With r²SCAN, we obtain for AgP2 [P21/c] a formation energy of -0.03 eV/atom. As measured, it has a formation enthalpy of -0.155 eV/atom (298 K). Calculations on CaPb2Br6 [P-62m] with HSE yield a computed band gap of 3.28 eV. Calculations on AgSnSb₃Te₃ [R3m] with r²SCAN+rVV10 yield a share of sunlight that a flat surface absorbs of 21 %, a plasmonic quality −ε1/ε2 at 633 nm of 0.93, a reflectance at 633 nm of 81 %, a transmittance of daylight through a film 10 nm thick of 10 %, a contrast of the reflectance between polarisations at 633 nm of 0 points and a mean ε2 of the transitions between bands from 800 to 2500 nm of 100.8. With r²SCAN+rVV10, we obtain for orthorhombic barium hydride a volume of 18.2 Å³/atom. In experiments on it, the volume is 18.54 Å³/atom (diffraction). Calculations on calcium metatantalate [P-31m] with r²SCAN, on the structure from r²SCAN, of the electrons alone, at long wavelengths yield a refractive index in r2SCAN of 1.992 and a birefringence in r2SCAN of 0.331. Calculations on Na₂Ta₂O₅F₂ [Cm] with r²SCAN yield a net magnetic moment of 0.00 μB/atom. With r²SCAN, we obtain for LiSi8 [R3m] a formation energy of 0.06 eV/atom. With r²SCAN, we obtain for Na2BaSnS4 [I-42d] a density of 3.48 g/cm³, an energy above competing phases of -22 meV/atom and a cohesive energy of 3.81 eV/atom. As measured, it has a density of 3.498 g/cm³ (tetragonal, single crystal, calculated from X-ray cell). Calculations on calcium monophosphide [Fm-3m] with GGA-PBEsol yield a density of 2.46 g/cm³ and a states at Fermi level of 1.40 per eV per atom. With r²SCAN, we obtain for ZrO2 [Pca21] (temperature: 600) a lattice thermal conductivity in its best direction at 600 K by the Boltzmann equation in r2SCAN of 5.32 W/(m K), a lattice thermal conductivity in its worst direction at 600 K by the Boltzmann equation in r2SCAN of 4.17 W/(m K), a ratio of the best direction's lattice thermal conductivity to the worst's at 600 K by the Boltzmann equation in r2SCAN of 1.28, a mean lattice thermal conductivity with one isotope of each element at 600 K by the Boltzmann equation in r2SCAN of 4.72 W/(m K), a mean width of the phonons, as a share of their frequency, at 600 K by the Boltzmann equation in r2SCAN of 4.1 % and a free path beyond which half of the heat is carried at 600 K by the Boltzmann equation in r2SCAN of 12.6 nm. With r²SCAN+rVV10, we obtain for Ba₂SrHg₂ [P4/mbm] a density of 6.44 g/cm³, an energy above competing phases of 38 meV/atom, a cohesive energy of 2.04 eV/atom and a states at Fermi level of 0.92 per eV per atom. Calculations on LiLaGeS4 [P21/m] with r²SCAN yield a net magnetic moment of 0.00 μB/atom.